Calculated properties

| compound | symmetry | system | method | remark | result | measured |
|---|---|---|---|---|---|---|
| chalcopyrite CuBSe2 | - | Li_{Cu} defect, 1 out of 10 | HSE06 | - | calculated widest band gap in the vicinity of the Fermi level 2.440 eV; calculated E_LUMO − E_HOMO 2.440 eV | - |
| tetragonal HfTi4N4 | I4/m | - | PBEsol | - | density of states within about 0.2 eV of the Fermi energy 0.473 states/eV per atom; G_Hill 146.6 GPa; Hill Young's modulus E_H 367.5 GPa; elastic stiffness constant C11 478.1 GPa; elastic stiffness constant C12 123.2 GPa; elastic stiffness constant C13 142.9 GPa | - |
| monoclinic Mn2SCl2 | C2/m | neutral V_{S} defect, 30 atoms per supercell, pure elements as reference | r2SCAN+rVV10 | - | E_form 4.35 eV | - |
| tetragonal indium phosphate | I-4 | (1 0 0) face, 5.2-Å-thick slab | MACE-MPA-0 (machine-learned potential) | - | γ_surf 0.30 J/m² | - |
| tetragonal Sc4ZrPd5 | P4/mmm | - | OFR2 | - | density of states within about 0.2 eV of the Fermi energy 0.770 states/eV per atom | - |
| gamma-germanium nitride | Fd-3m | Na_{Ge} defect (6-fold site), 1 out of 12 | r2SCAN | - | substitution energy 5.27 eV | - |
| orthorhombic Yb3Co | Pnma | - | TM | - | density of states within about 0.4 eV of the Fermi energy 0.704 states/eV per atom | - |
| tetragonal Ta2Ru | P4/mmm | (1 1 0) face, 4.5-Å-thick slab | HSE06 | - | electron work function 4.51 eV | - |
| hexagonal lithium peroxide | P6_3/mmc | Co_{Li} defect (site 1 of 2), 1 out of 36 | vdW-DF-C09 | doubtful | calculated widest band gap in the vicinity of the Fermi level 0.606 eV | undoped LiO (P63/mmc): optical gap 3.0 eV (powder, 295 K, UV/Vis diffuse reflectance) |
| tetragonal PtPdSi | P4/nmm | neutral Pd_{Si} defect, 24 atoms per supercell, pure elements as reference | PBEsol | - | E_form 2.55 eV | - |
| rhombohedral Ru2Ni2Cu3 | R3m | (11-20) face, 3.9-Å-thick slab | r2SCAN | doubtful | magnetic moment per atom 0.68 Bohr magnetons per atom | - |
| Cs2AgAuTe2 | P-6m2 | Sr substituting for Cs, 1 in 8 | r2SCAN | - | lattice constant a 4.851 Å; c-axis length 10.71 Å; average nearest-neighbor distance at the 12-coordinate dopant site 3.754 Å; ΔV/V (per-atom volumes) -2.602 % | - |
| Fe9Ge | C2/m | (010) surface, 4.0 Å film | HSE12s | - | electron work function 4.47 eV | - |
| rhombohedral FeCuO3 | R-3 | neutral Fe_{i} defect, 40 atoms per supercell, pure elements as reference | r2SCAN-L | not the ground state; doubtful: it includes the strain energy of another functional's geometry | E_form 0.41 eV | - |
| Sc2CoPt3Si4 | P-4m2 | Ga substituting for Si (site 3 of 3), 1 in 16 | r2SCAN | - | substitution energy 0.78 eV | - |
| tetragonal Zr5C2N3 | I4/mmm | - | PBEsol | - | density of states within about 0.4 eV of the Fermi energy 0.269 states/eV per atom | - |
| tetragonal Cs2MgMnF6 | P4/mmm | - | PBEsol | doubtful | direction-averaged hole mass m_h (harmonic mean) 2.104 m_e | - |
| cubic NaSr2O6At | Fm-3m | - | r2SCAN | - | volume per atom 14.2 Å^3/atom | - |
| hexagonal VNiGa | P6_3/mmc | (10-10) face, 10.7-Å-thick slab | PBEsol | - | γ_surf 2.19 J/m² | - |
| tetragonal Hf2ZnIn | P4/mmm | (1 1 0) face, 4.3-Å-thick slab | HISS | - | density of states within about 0.2 eV of the Fermi energy 1.092 states/eV per atom | - |
| paramontroseite VO2 | Pnma | Rh substituting for V, 1 in 8 | r2SCAN | - | substitution energy 4.70 eV | - |
| orthorhombic Li2CuAgO4 | Pmm2 | - | SevenNet-l3i5 (machine-learned potential) | - | maximum zone-centre phonon frequency ω_max of the modelled cell 588.1 cm⁻¹ | - |
| Ti4SiN3 | P63/mmc | - | SOGGA | - | E_form -1.69 eV/atom | - |
| Ca2SnSe4 | Cmmm | neutral Se vacancy (4-fold site), 28-atom cell | PBEsol | - | calculated widest band gap in the vicinity of the Fermi level 0.557 eV; calculated E_LUMO − E_HOMO 0.278 eV | - |
| trigonal tantalum disilicide | P3_112 | Ru_{Ta} defect, 1 out of 9 | r2SCAN | - | substitution energy 0.74 eV | - |
| tetragonal RuIr2Cu2Al4 | I-4m2 | (1 0 0) face, 8.1-Å-thick slab | HSE12s | - | electron work function 3.92 eV | - |
| orthorhombic HfTaW2Si2 | Fmm2 | neutral V_{Hf} defect, 36 atoms per supercell, pure elements as reference | r2SCAN+SOC | doubtful: it includes the strain energy of another functional's geometry | E_form 2.45 eV | - |
| Au4Al3 | I4/mmm | (110) surface, 4.9 Å film | HSE06 | - | calculated VBM–CBM gap 0.00 eV | - |
| tetragonal tin monosulfide | P4/nmm | (0 0 1) face, 11.8-Å-thick slab | r2SCAN-L | - | ionization potential (IP) 4.58 eV | SnS (Pnma): ionisation energy 4.71 eV (single crystal, 300 K, XPS) |
| triclinic SiGe3S4Se4 | P1 | - | N12 | doubtful | direction-averaged hole mass m_h (harmonic mean) 2.073 m_e | - |
| trigonal ZrPtS3Te | P3m1 | Sb_{Pt} defect, 1 out of 4 | r2SCAN+rVV10 | - | lattice constant a 3.712 Å; c-axis length 11.82 Å; average nearest-neighbor distance at the 6-coordinate dopant site 2.736 Å; ΔV/V (per-atom volumes) 2.215 % | - |
| tetragonal CaBi | P4/mmm | (1 1 0) face, 5.2-Å-thick slab | LDA | - | density of states within about 0.2 eV of the Fermi energy 1.170 states/eV per atom | - |